Computed values

powellite (CaMoO$_4$), +3% biaxial strain in the (110) plane, other dimensions held
functional: DFT-r2SCAN
remark: without LO-TO splitting
maximum zone-center phonon frequency (no LO-TO splitting): 882 cm-1
measured: unstrained CaMoO4 (scheelite, I41/a): highest zone-centre phonon 880 cm⁻¹ (powder, Raman)

MgAuP (No. 129)
functional: DFT (LDA)
remark: without LO-TO splitting
maximum zone-center phonon frequency (no LO-TO splitting): 352 cm-1

BaCaF$_2$Br$_2$ (No. 99)
functional: DFT-PBEsol
remark: without LO-TO splitting
maximum zone-center phonon frequency (no LO-TO splitting): 286 cm-1

Co$_2$PdSn$_4$ (No. 166), +2.25% biaxial strain in the (0001) plane
functional: MACE-MPA-0 (machine-learned potential)
remark: without LO-TO splitting
maximum zone-center phonon frequency (no LO-TO splitting): 186 cm-1

cubic HgTe (No. 216)
functional: DFT (LDA)
remark: without LO-TO splitting
maximum zone-center phonon frequency (no LO-TO splitting): 117 cm-1
measured: HgTe (zinc blende, F-43m): highest zone-centre phonon 116 cm⁻¹ (film, 1.5 K, resonant Raman scattering)

WNi$_2$ (No. 71), -1% biaxial strain in the (001) plane
functional: DFT-HSE06
remark: without LO-TO splitting
maximum zone-center phonon frequency (no LO-TO splitting): 283 cm-1

In$_3$AlAs$_3$P (No. 160)
functional: DFT-PBEsol
remark: without LO-TO splitting
maximum zone-center phonon frequency (no LO-TO splitting): 416 cm-1

TiHfSSe3 (P3m1)
functional: rVV10
remark: without LO-TO splitting
maximum zone-center phonon frequency (no LO-TO splitting): 305 cm-1